cubic pyrochlore AgSbO3 / B3LYP / calculated band gap 2.2 eV [expt.: optical gap = 2.3 eV (at room temperature, by spectroscopic ellipsometry, on a polished pressed pellet)]
ilmenite BiNaO3 (R-3) / PBE / volume 15 Å^3/atom [expt.: volume = 14.31 Å³/atom (diffraction)]
hexagonal LiIO3, on the r2SCAN structure / r2SCAN with independent particles and G0W0's gap, where absorption reaches 1 per μm (remark: by direct transitions alone, 0.13 eV above the indirect gap) / calculated optical gap E_opt 6.40 eV [expt.: band gap = 4.0 eV (298 K)]
grossular garnet Al2Ca3Si3O12 / r2SCAN / volume 10 Å^3/atom [expt.: volume = 10.39 Å³/atom (293 K, diffraction)]
tetragonal CuTlSe2 (I-42d) / r2SCAN0 / calculated smallest direct gap 0.65 eV
spinel Cr2CoO4 / BEEF-vdW / heat of formation -1.7 eV per atom [expt.: formation enthalpy = -342.1 kcal/mol, or -2.119 eV/atom (298 K)]
monoclinic MoF5 (C2/m) / vdW-DF2 / m_spin(Mo) 0.47 μB
orthorhombic Sb2Se3 / r2SCAN+rVV10 / volume 28 Å^3/atom [expt.: volume = 27.09 Å³/atom (diffraction)]